HSE06 run on MgCN2 (R-3m, No. 166) finished: theoretical Eg (direct) = 5.92 eV
HSE06 run on wurtzite LiCl finished: theoretical Eg (direct) = 7.41 eV [experiment: LiCl (Fm-3m): band gap 9.5 eV (approximate, exciton absorption not clearly separated, optical absorption)]
r2SCAN run on α-CdP2 finished: theoretical Eg (direct) = 1.92 eV [experiment: CdP2 (P43212): band gap 2.02 eV (single crystal, 293 K)]
HSE06 run on FeGa2Se4 (P-42m, No. 111) finished: theoretical Eg (direct) = 2.09 eV, theoretical band gap including spin-orbit coupling = 2.09 eV
HSE06 run on PbIn2S4 (Pnma, No. 62) finished: theoretical Eg (direct) = 2.46 eV, theoretical band gap including spin-orbit coupling = 2.02 eV
PBE0 run on Sc2MoO6 (P42/mnm, No. 136) finished: theoretical Eg (direct) = 3.91 eV, theoretical band gap including spin-orbit coupling = 3.90 eV, density ρ = 4.49 g/cm^3, energy above the convex hull of competing phases = 97 meV atom⁻¹
HSE06 run on Sc2S3 (Fddd, No. 70) finished: theoretical Eg (direct) = 1.95 eV [experiment: band gap 2.8 eV]
HSE06 run on Ba3Sn2 (P43212, No. 96) finished: theoretical Eg (direct) = 0.92 eV
HSE06 run on TlFeF6 (R-3) finished: theoretical Eg (direct) = 4.42 eV, density ρ = 5.06 g/cm^3, energy above the convex hull of competing phases = 9 meV atom⁻¹
HSE06 run on Ca2WO5 (P21/c, No. 14) finished: theoretical Eg (direct) = 4.22 eV, theoretical band gap including spin-orbit coupling = 4.16 eV
HSE06 run on Ge5Te6 (R-3) finished: theoretical Eg (direct) = 1.01 eV, density ρ = 5.42 g/cm^3, energy above the convex hull of competing phases = 49 meV atom⁻¹
HSE06 run on fergusonite YNbO4 (C2/c, No. 15) finished: theoretical Eg (direct) = 5.30 eV [experiment: band gap 4.56 eV (monoclinic fergusonite, powder, 300 K, diffuse reflectance)]